Calculated properties

* Na2AlH5 (C2/c): r²SCAN atomic volume 10.7 Å3/atom
* SmNi2Si2 (I4/mmm): GGA-PBEsol atomic volume 15.0 Å3/atom; vs observed: volume = 15.30 Å³/atom (diffraction)
* NpCoSb2 (P4/nmm): r²SCAN magnetic moment per atom 0.00 μ_B/atom
* NdAl3C3 (P63/mmc): a learned potential, on slabs that it relaxed and DFT didn't ⟨γ⟩_Wulff (MLIP-relaxed slabs, not DFT-relaxed) 2.00 J/m2, surface area share of the dominant form in the equilibrium morphology (slabs relaxed by ML potential, not DFT) 61 %, flatness of the Wulff polyhedron based on surface slabs relaxed only with a machine-learned force field 1, elongation of the equilibrium crystal shape from slabs relaxed with a machine-learned potential rather than DFT 1.06, Wulff particle sphericity Ψ (surface slabs relaxed by a machine-learning force field, not DFT) 0.93